First-principles data

Crystal & Space group & Method & Remark & Compression modulus [GPa] & experimental value \\
\hline
AgMo$_{3}$ & P4/mmm & EAM (force field) & doubtful: it relaxed to a cell whose proportions differ from the given one's by over 8% & 210 & - \\
AlB2-type yttrium diboride & - & PET-OMat-S (machine-learned potential) & - & 150 & - \\
face-centered cubic lanthanum & - & DFT-PBEsol & - & 27 & bulk modulus 24.8 GPa (fcc) \\
Ta3NbC4 & P4/mmm & PET-OMAD-S (machine-learned potential) & - & 299 & - \\
AgAl & P-3m1 & DFT-PBEsol & - & 101 & - \\
thallium bismuth selenide & R-3m & DFT-PBEsol & - & 43 & bulk modulus 35.1 GPa (powder, equation of state under pressure) \\
WCo$_{2}$Al & P4/mmm & DFT-PBEsol & - & 248 & - \\
ScAl$_{2}$In & P4/mmm & DFT-PBEsol & - & 84 & - \\
YGaN$_{2}$ & P-4m2 & DFT-PBE & - & 126 & - \\
Ga$_{3}$PSb$_{2}$ & Imm2 & DFT-PBEsol & - & 61 & - \\
TaMoN2 & P-6m2 & DFT-PBEsol & - & 365 & - \\
GaAl$_{2}$PSb$_{2}$ & Cm & PET-OMAD-S (machine-learned potential) & - & 59 & - \\